According to PBEsol, NbCu3 in P4/nmm has a bulk modulus of 169 GPa.

At the r²SCAN level, Hf₃TiC₂N₂ in P4/mmm, tetragonal shows a resistivity from phonons at 300 K (in the basal plane) of 17.26 μΩ cm, a resistivity from phonons at 300 K (along c) of 30.20 μΩ cm, an electron-phonon coupling constant λ of 0.517 and an electrons' mean free path at 300 K of 6.637 nm.

At the HSE06 level, Mg3La3AlGa2Si3 in C2 shows a volume of 23.6 Å³ per atom.

At the EAM (force field) level, Zr₂TiPt in P4/mmm, tetragonal shows a lowest optical phonon at the zone centre (negative if imaginary) of 112.9 cm⁻¹.

At the r²SCAN level, ordered In₀.₂₅Al₀.₇₅N in R3m, rhombohedral (+1.2% (0001) biaxial strain) shows a volume of 11.9 Å³ per atom.

According to r²SCAN, In₃ScAl₂Sb₆ in Pmm2, orthorhombic has an energy of formation of -0.30 eV per atom.

According to HSE06, Ti2GaN in P63/mmc has a calculated band gap of 0.00 eV.

According to r²SCAN, CaY₂SnO₆ in R3, rhombohedral (+1.5% (10-10) biaxial strain) (remark: without LO-TO splitting) has a top optical phonon of 590 cm⁻¹.

At the r²SCAN level, Hg₆SSe₄Te in P3m1, trigonal shows a lowest optical phonon at the zone centre (negative if imaginary) of 14.34 cm⁻¹.

At the rMS-RPBEl level, ScHfN in P-6m2, hexagonal shows a volume of 15.6 Å³ per atom.

At the SevenNet-l3i5 (machine-learned potential) level, Sc2Li in P21/m shows a volume of 22.8 Å³ per atom.

According to MACE-MPA-0 (machine-learned potential), Zr₄CdAg in P4/mmm, tetragonal (remark: without LO-TO splitting) has a top optical phonon of 179 cm⁻¹.

According to HSE06, GeSn3 in Cmme has an energy of formation of 0.13 eV per atom.

At the PBEsol level, Mo₃AsP₂ in P-62c, hexagonal shows a volume of 14.7 Å³ per atom.

According to PBEsol, Pb4CdS3Se2 in I4mm has a bulk modulus of 57 GPa.

Experimentally, GeTe (R3m) has a highest zone-centre phonon of 123 cm⁻¹ (Raman). At the optB88-vdW level, α-GeTe in R3m, rhombohedral (remark: without LO-TO splitting) shows a top optical phonon of 148 cm⁻¹.